DFT results

According to DFT (r2SCAN), Mg2AuAl3 (Cmcm) (ISPIN = 1) has a mass per unit volume of 4.71 g/cm3, an E_coh per atom of 3.12 eV per atom and a DOS(E_F) of 0.297 per eV per atom. According to DFT (r2SCAN), Sr3Au2O4Cl2 (I4/mmm) has a smallest eigenvalue of the plasma frequency tensor of 0.02 eV, a solar absorptance of a flat surface of 61 %, a plasmonic quality factor −ε_1/ε_2 at 633 nm of 0.00, a power reflection coefficient at 633 nm of 11 % and a visible light transmission (VLT) at 10 nm film thickness of 84 %. At the the Bethe-Salpeter equation (on r2SCAN's bands) level, WOSCl6 (P1) shows a BSE-calculated electron–hole binding energy of the lowest-lying spin-singlet exciton of 0.512 eV, an energy of the first bright exciton relative to the lowest singlet exciton of 0.000 meV, a first bright exciton's total oscillator strength of 0.17 per nm³, an oscillator strength f of the lowest-energy bright exciton, maximized over light polarization of 0.5 per nm³ and an E(S_1) − E(T_1) of 206.0 meV. At the r2SCAN+rVV10 level, Pb2BiCl (P6_3/mmc) shows a formation energy from the elements of -0.5 eV per atom. According to DFT (r2SCAN), scheelite-type RbReO4 has a clamped-ion dielectric permittivity ε(∞) of 2.57, a min. optical phonon freq. of 45 cm⁻¹ and a spectral width with ε′ < 0 between 770 and 1250 cm⁻¹ of 41 cm⁻¹. At the DFT (r2SCAN) level, CsKCl2F2 (P4/mmm) (ISPIN = 1) shows a calculated smallest direct band-gap energy E_g,dir of 2.83 eV. At the r2SCAN+rVV10 level, In2ZrBr6 (Fm-3m) shows a mass per unit volume of 4.68 g/cm3, an energy relative to the most stable decomposition products of 20 meV atom⁻¹ and an E_coh per atom of 3.46 eV per atom. According to r2SCAN, initial state alone, Sn3P4 (P21/c) (element: Sn) has an average tin 3d5/2 XPS binding energy (initial-state estimate) of 484.93 eV and a range of initial-state Sn 3d5/2 binding energies across sites of 0.30 eV. According to DFT (r2SCAN), LiZr2N3 (C2/m) has a mean atomic volume of 12 Å3/atom. At the DFT (r2SCAN) level, WO3 (Cc) shows a formation energy from the elements of -2.3 eV per atom. In the lab, WO3 (P21/c) shows a formation enthalpy of -842.91 kJ/mol, or -2.184 eV/atom (single crystal, 298.15 K, bomb calorimetry). According to r2SCAN+rVV10, CsP4O6Cl (P6/mmm) has a mass per unit volume of 3.26 g/cm3, an energy relative to the most stable decomposition products of 153 meV atom⁻¹ and an E_coh per atom of 4.53 eV per atom. According to a model fitted to full electron-phonon transport (PBEsol, on bands fitted to HSE06's, with spin-orbit coupling), RbKZnPb (P2_1/m) (carriers: electrons) has a peak directionally averaged thermoelectric power factor for electrons, predicted by a model fit to full matrix elements of 8.3 μW/(cm K²). At the hybrid DFT (HSE06) level, NaBF4 (I4_1/a) shows a calculated smallest direct band-gap energy E_g,dir of 10.62 eV. At the DFT (r2SCAN) level, BaPb3S4 (R-3m) shows a mass per unit volume of 6.53 g/cm3, an energy relative to the most stable decomposition products of 20 meV atom⁻¹ and an E_coh per atom of 3.88 eV per atom. According to DFT (r2SCAN), A15 Nb3Pb (Pm-3n) has a formation energy from the elements of 0.0 eV per atom. Experimentally, it has a formation enthalpy of -41.6 kJ/mol (high-temperature direct synthesis calorimetry). According to DFT (r2SCAN), AlTi4N5 (P4/nmm) has a mean atomic volume of 9 Å3/atom. According to DFT (r2SCAN), TlAgTe (F-43m) has a static dielectric constant ε_0 of 45. At the DFT-PBEsol level, LiNiH3 (Pm-3m) shows a room-temperature resistivity of 5 uOhm cm. At the r2SCAN+rVV10 level, LiGeSbTe3 (Cm) shows a net magnetization of 0.0 Bohr magnetons per atom. At the DFT (r2SCAN) level, CaIn6Ge2 (P4/mmm) (ISPIN = 1) shows a mass per unit volume of 6.32 g/cm3, an E_coh per atom of 2.80 eV per atom and a DOS(E_F) of 0.441 per eV per atom. According to hybrid DFT (HSE06), Sr6Si2NH (R-3) has a calculated smallest direct band-gap energy E_g,dir of 1.03 eV. At the r2SCAN+rVV10 level, KCu4P2 (P63/mmc) shows a spin polarization of the current (negative for minority spin) of 0.0 %, an RMS Fermi velocity v_F,rms of 6.85 10⁵ m/s, a lowest Drude plasma frequency in any crystal direction of 0.25 eV, a ρ_0λ of 21.1 10⁻¹⁶ Ω m², a (ρλ)_min (best transport axis) of 14.1 10⁻¹⁶ Ω m² and a largest principal plasma frequency of 5.04 eV. At the r2SCAN+rVV10 level, NbBr2Cl3 (C2/m) shows a calculated VBM–CBM gap of 2.0 eV. According to DFT (r2SCAN), SrHfO3 (P4/mbm) has a calculated VBM–CBM gap of 4.3 eV. In the lab, SrHfO3 (cubic perovskite, Pm-3m) shows a band gap of 6.1 eV.